Calculated properties

Task: estimate the DFT-PBE result for Bi3 Sb5 (Cm).
Answer: volume per atom 33.9 Å3/atom

Task: estimate the DFT-PBE result for C1 Hf2 N3 Ti2 (Pmm2).
Answer: volume per atom 10.9 Å3/atom

Q: What does DFT-PBEsol give for Lu2GaAlO6 (Cm)?
A: The volume per atom is 11.5 Å3/atom.

Q: What does DFT-PBE give for Cr1 Fe1 P1 (Pnma)?
A: The volume per atom is 11.3 Å3/atom.
In experiments on Cr1 Fe1 P1 (Pnma), the volume is 11.55 Å³/atom (diffraction).

Q: What does rev-vdW-DF2 give for cubic tin telluride?
A: The volume per atom is 33.8 Å3/atom.
Experiment gives it a volume of 31.55 Å³/atom (diffraction).

Q: What does PET-OMAD-S (machine-learned potential) give for FeSi-type cobalt monosilicide (+1% biaxial strain parallel to (001))?
A: The volume per atom is 10.7 Å3/atom.

Q: What does SevenNet-l3i5 (machine-learned potential) give for TiHfO4 (Cmmm) (+1.6% biaxial strain in the (001) plane)?
A: The volume per atom is 12.0 Å3/atom.

Task: estimate the DFT-r2SCAN result for Mg2Si (Fm-3m).
Answer: volume per atom 21.1 Å3/atom
In experiments on it, the volume is 21.34 Å³/atom (diffraction).

Task: estimate the DFT-PBEsol result for Hf4ZnSn (C2/m).
Answer: volume per atom 20.2 Å3/atom

Q: What does DFT-PBEsol give for B2 TaW?
A: The volume per atom is 16.5 Å3/atom.

Task: estimate the PET-OMat-S (machine-learned potential) result for C4 Nb1 Ti3 (P-43m).
Answer: volume per atom 13.6 Å3/atom

Q: What does DFT-PBE give for LuYOsMg (F-43m)?
A: The volume per atom is 21.4 Å3/atom.